Formula; Space group; System; Theory; Remark; Result; expt.
TaRu2Ti; Fm-3m; -; DFT-LDA; -; E_f -0.5 eV atom⁻¹; -
Ta2Co3Cu; R-3m; +2.25% shear strain between [0001] and [1-100]; DFT (PBEsol); without LO-TO splitting; ω_max(Γ) 399 1/cm; -
Ga5PN2Sb2; R3m; -; PET-OMAD-S (machine-learned potential); -; "VRH shear modulus G 21.50 GPa; polycrystalline Young's modulus (Hill) 58.67 GPa; elastic stiffness c11 89.75 GPa; elastic stiffness c12 60.02 GPa; elastic stiffness c13 54.21 GPa; elastic stiffness c33 145.2 GPa"; -
ordered Cd0.25Zn0.75S0.75Te0.25; No. 8; -; WC; -; atomic volume 23 Å3/atom; -
AlB2-type ScB2; P6/mmm; -1.6% biaxial strain in the (0001) plane; TM; -; computed E_g 0.0 eV; unstrained ScB2 (P6/mmm): band gap 0 eV (a metal, no gap)
Ta2Si; P63/mmc; -; RPA@r²SCAN; -; E_f -0.2 eV atom⁻¹; Ta2Si (I4/mcm): formation enthalpy -125.6 kJ/mol, or -0.4339 eV/atom (298 K)
Mg6IrAg2; P-3m1; on the lattice of Mg6IrRh2; r2SCAN meta-GGA; -; D(E) averaged from about 0.2 eV below to about 0.2 eV above E_F 0.328 states/eV per atom; -
SrAgBi; P-6m2; -; PET-OMat-S (machine-learned potential); -; E_f -0.5 eV atom⁻¹; -
In3Al2As2Bi3; No. 44; -; r2SCAN meta-GGA; -; atomic volume 32 Å3/atom; -
chalcopyrite CuGaSe2; I-42d; -; PBE0; -; atomic volume 22 Å3/atom; volume 21.76 Å³/atom (293 K, diffraction)
γ-Mg2GeO4; -; -1.5% axial strain in the [001] direction; DFT (PBEsol); -; lowest zone-center optical phonon frequency (negative if imaginary) 198.1 1/cm; -
ferroelectric LiNbO3; R3c; +1% biaxial strain in the (11-20) plane; DFT (PBEsol); -; lowest zone-center optical phonon frequency (negative if imaginary) 144.9 1/cm; -
HfBi2SrO6; No. 146; -; DFT (PBEsol); -; lowest zone-center optical phonon frequency (negative if imaginary) 75.01 1/cm; -
Mg2Ta2O7; Fd-3m; -; DFT (PBEsol); -; average electron effective mass 0.46 mₑ; -
B2NP; No. 115; +2% axial strain in the [001] direction; TASK; -; computed E_g 0.8 eV; -
Rh2Lu2Sb; No. 71; -; optB88-vdW; -; E_f -0.9 eV atom⁻¹; -
PdCu4; I4/m; -; HSE06 hybrid DFT; without LO-TO splitting; ω_max(Γ) 211 1/cm; -
AlCaBa2; No. 123; -; MACE-MPA-0 (machine-learned potential); -; "VRH shear modulus G 10.39 GPa; polycrystalline Young's modulus (Hill) 25.82 GPa; elastic stiffness c11 32.59 GPa; elastic stiffness c12 7.34 GPa; elastic stiffness c13 13.31 GPa; elastic stiffness c33 19.40 GPa"; -
WTe3Se8; No. 166; at 2 GPa; r²SCAN+rVV10; -; lowest zone-center optical phonon frequency (negative if imaginary) 51.05 1/cm; -
Mg4ZnS3Se2; R3m; +1% biaxial strain in the (0001) plane; r2SCAN meta-GGA; -; atomic volume 24 Å3/atom; -
W3Ta2Ti; No. 164; -; EAM (force field); -; "elastic stiffness c44 84.39 GPa; Voigt-Reuss-Hill Poisson ratio ν_VRH 0.305; polycrystalline longitudinal sound velocity 4.619 km s⁻¹; polycrystalline transverse sound velocity 2.448 km s⁻¹; θ_D from the mean sound velocity 317.9 K"; -
IrCoNb2Zr2Si4; No. 21; -; MACE-MPA-0 (machine-learned potential); -; lowest zone-center optical phonon frequency (negative if imaginary) 51.93 1/cm; -
Rh2Pt; No. 63; -; r2SCAN meta-GGA; -; electron-phonon resistivity at 300 K 18 micro-ohm cm; -
AlNaS2; No. 160; -; r2SCAN meta-GGA; -; "a-axis lattice constant 3.536 Å; unit-cell parameter c 19.93 Å; crystal density 2.634 g/cm³; nearest-neighbor distance averaged over all atoms 2.537 Å"; -